crystal  space group  case  measured  method  result
hexagonal Hf3RhMn2Al3  #189  -  -  GGA-PBEsol  average volume per atom 16 Å3/atom
cubic Laves phase ZrCo2  -  (001)-plane biaxial strain: +1.5%, cell clamped out of plane  -  r²SCAN-L  theoretical band gap 0.0 eV
monoclinic C6H14O5  #5  3 GPa  -  HLE16  effective mass of electrons 1.84 m_0
trigonal SnGe4Si7  #156  -  -  DFT-LDA  theoretical band gap 0.0 eV
bismuthinite (Bi2S3)  Pnma  +1.5% biaxial strain in the (100) plane  Bi2S3 (Pnma): a = 11.354, b = 3.991, c = 11.188 Å (diffraction, on the paper's own axes); unstrained Bi2S3 (bismuthinite, Pnma): density = 6.78 g/cm³ (natural mineral)  r²SCAN+D3(BJ)  a-axis lattice constant 11.20 Å; b lattice parameter 4.041 Å; unit cell dimension c 11.23 Å; crystal density 6.713 g cm⁻³; average nearest-neighbor distance ⟨dNN⟩ 2.648 Å; minimum first-shell distance around S 2.593 Å
orthorhombic Sc2Se2Te  #71  biaxially strained by +1% in the (001) plane  -  GGA-PBEsol  hole effective mass mh* harmonically averaged over directions 0.221 m_0; E_strained − E_unstrained 1.940 meV per atom; mean in-plane stress (negative in compression) 1.185 GPa
ZrPdAg  I4mm  -  -  MACE-MPA-0 (machine-learned potential)  elastic modulus C44 64.38 GPa; Hill-averaged Poisson ratio 0.341
tetragonal Au8Li  #139  in the Pt8Li lattice  -  r2SCAN meta-GGA  incompressibility 286 GPa